Calculations on a 2D sheet of WSSe with HSE06 hybrid DFT yield a computed smallest direct gap of 2.174 eV. Experiment gives Ge2SSe (alloy, Pnma) a smallest direct gap of 1.38 eV (polarised absorption and photoreflectance). Calculations on Ge2SSe [#31] with DFT (PBE) yield a computed smallest direct gap of 1.157 eV.